At the PBE level, hcp Cu (P63/mmc) (-0.8% biaxial strain in the (0001) plane) shows a volume of 12.0 Å³/atom. As measured, unstrained Cu (Fm-3m) has a volume of 11.83 Å³/atom (diffraction).

At the PBE level, Ga<sub>2</sub>Al<sub>2</sub>N<sub>3</sub>As (P3m1) (-1% strain applied along the [11-20] axis) shows a volume of 13.5 Å³/atom.